trigonal RaMg₂As₂ (space group P-3m1)
functional: r²SCAN
volume: 28 Å³ per atom

tetragonal Ni₈Pt₈B (space group I4/mmm)
functional: r²SCAN
volume: 13 Å³ per atom

rhombohedral InGaTe₂ (space group R3m)
functional: r²SCAN+rVV10
volume: 33 Å³ per atom

tetragonal Mg₂SnSiN₄ (space group I-42m)
functional: r²SCAN
volume: 12 Å³ per atom

tetragonal SrLa₈ThAl₂N₅ (space group P4/mmm)
functional: r²SCAN
volume: 24 Å³ per atom

SrCaY2F10 (space group I4/mmm)
functional: r²SCAN+rVV10
volume: 13 Å³ per atom

orthorhombic Nb₅B₆ (space group Cmmm)
functional: r²SCAN
volume: 11 Å³ per atom

monoclinic ZnGeO₃ (zinc metagermanate) (space group C2/c)
functional: r²SCAN
volume: 10 Å³ per atom

tetragonal LiNi₂Si₂ (space group I4/mmm)
functional: GGA-PBEsol
volume: 13 Å³ per atom

monoclinic BeSi₄O₉ (space group C2)
functional: r²SCAN
volume: 12 Å³ per atom

rhombohedral Ca₃Sc₈Ga₃S₁₆ (space group R-3m)
functional: r²SCAN+rVV10
volume: 21 Å³ per atom

tetragonal MoGe₂ (molybdenum digermanide) (space group P4/nmm)
functional: r²SCAN
volume: 16 Å³ per atom
measured: MoGe2 (Pnma): volume = 15.65 Å³/atom (diffraction)

orthorhombic SrSc₂S₄ (space group Pnma)
functional: r²SCAN+rVV10
volume: 21 Å³ per atom
measured: volume = 21.44 Å³/atom (diffraction)

tetragonal Cd₃Te₂Br₂ (space group P4₂/nmc)
functional: r²SCAN+rVV10
volume: 33 Å³ per atom

rhombohedral CsVF₃ (space group R-3m)
functional: r²SCAN+U
volume: 17 Å³ per atom

trigonal MnAu₃Pb₂Sn₂ (space group P-3m1)
functional: r²SCAN
volume: 24 Å³ per atom

NiBeZn (space group I4mm)
functional: r²SCAN
volume: 10 Å³ per atom

Ti7Ga4B8 (space group P-6m2)
functional: r²SCAN
volume: 12 Å³ per atom

trigonal KZr₂N₃ (space group P-3m1)
functional: r²SCAN
volume: 14 Å³ per atom

Heusler LaCu₂In
functional: GGA-PBEsol
volume: 19 Å³ per atom
measured: volume = 20.04 Å³/atom (diffraction)

trigonal Sc₂MoC₂Cl (space group P-3m1)
functional: r²SCAN
volume: 14 Å³ per atom

triclinic Zr₂₄IrO₄₇ (space group P1)
functional: GGA-PBEsol
volume: 12 Å³ per atom

trigonal KNaCu₂Se₂ (space group P-3m1)
functional: HSE
volume: 22 Å³ per atom

tetragonal NaBiW₂O₈ (sodium bismuth tungstate) (space group I-4)
functional: r²SCAN
volume: 13 Å³ per atom